DFT results

formula & symmetry & system & theory & remark & result & measured \\
\hline
Si5C3Ge2 & I-4m2 & +1.6% biaxial strain in the (001) plane & HSE06 & - & density of states within about 0.2 eV of the Fermi level 0.078 states/eV per atom; mean in-plane stress, positive in tension 3.424 GPa & - \\
As$_3$Ga$_3$NSb & Amm2, orthorhombic & - & BEEF-vdW & - & volume 23.1 Å³ per atom & - \\
As$_2$BRb$_3$ & C2/c, monoclinic & - & MS0 & - & volume 35.7 Å³ per atom & volume 34.62 Å³/atom (diffraction) \\
Ca2BeN2 & I4/mmm & - & r2SCAN & - & lowest optical phonon at the zone centre (negative if imaginary) 171.8 cm⁻¹; mean lattice thermal conductivity at 300 K 15.42 W/(m K); lattice thermal conductivity across the c axis at 300 K 16.68 W/(m K); lattice thermal conductivity along the c axis at 300 K 12.89 W/(m K); mean lattice thermal conductivity at 300 K with a single isotope of each element 16.00 W/(m K) & - \\
rhombohedral Sb$_2$Te$_3$ & R$\bar{3}$m, rhombohedral & +1.6% uniaxial strain along [1-100] & rVV10 & - & lowest optical phonon at the zone centre (negative if imaginary) 44.55 cm⁻¹ & - \\
BiSb$_3$Te$_6$ & Cm, monoclinic & - & r2SCAN+D3(BJ) & - & volume 33.7 Å³ per atom & - \\
Au$_7$Ni & Fm$\bar{3}$m, cubic & - & MN12-SX & - & theoretical band gap 0.00 eV & - \\
MoNb3C2N2 & P4/mmm & - & PBEsol & without LO-TO splitting & highest zone-center phonon frequency 604 cm⁻¹ & - \\
IrCoCu2Al4 & Cmm2 & - & PBEsol & - & density of states within about 0.2 eV of the Fermi level 0.095 states/eV per atom; shear modulus (Hill average) 95.73 GPa; Young's modulus (Hill average) 242.7 GPa; Poisson's ratio (Hill average) 0.268; longitudinal speed of sound in a polycrystal 6.168 km/s; transverse speed of sound in a polycrystal 3.474 km/s & - \\
SrCa3Pb6Ga2 & R3m & on the lattice of SrCa3Mg6Ga2 & HSE06 & doubtful & density of states within about 0.4 eV of the Fermi level 0.408 states/eV per atom & - \\
beta-W & - & +0.5% uniaxial strain along [110] & EAM (force field) & - & volume 15.3 Å³ per atom & unstrained W (Pm-3n): volume 16.42 Å³/atom (diffraction) \\
AgSi & P2$_1$/m, monoclinic & on the lattice of MgSi & r2SCAN & - & density of states within about 0.2 eV of the Fermi level 0.199 states/eV per atom; mean Fermi velocity 9.477 10⁵ m/s; Drude plasma energy (mean over directions) 5.089 eV; resistivity times mean free path, ρλ (mean over directions) 19.05 10⁻¹⁶ Ω m² & - \\
Sc3Zr & Pm-3m & - & r2SCAN & doubtful & electron-phonon coupling constant λ 0.963; electrons' mean free path at 300 K 1.179 nm & - \\
BeTe & F$\bar{4}$3m, cubic & +2.25% shear strain between [110] and [001] & r2SCAN+D3(BJ)-ATM & - & mean electronic relative permittivity 6.885; long-wavelength refractive index (mean over directions) 2.624 & unstrained BeTe (F-43m): refractive index 2.65 (at 589 nm); unstrained BeTe (zinc blende, F-43m): electronic permittivity 7 (298 K, infrared reflection) \\
CuPtTi$_4$ & P4/mmm, tetragonal & - & PBEsol & - & density of states within about 0.2 eV of the Fermi level 0.719 states/eV per atom; shear modulus (Hill average) 60.63 GPa; Young's modulus (Hill average) 160.6 GPa; elastic constant C11 226.2 GPa; elastic constant C12 110.2 GPa; elastic constant C13 133.9 GPa & - \\
Al$_3$Cu$_2$ & P$\bar{3}$m1, trigonal & +1.2% shear strain between [11-20] and [0001] & PET-OMat-S (machine-learned potential) & without LO-TO splitting & highest zone-center phonon frequency 344 cm⁻¹ & - \\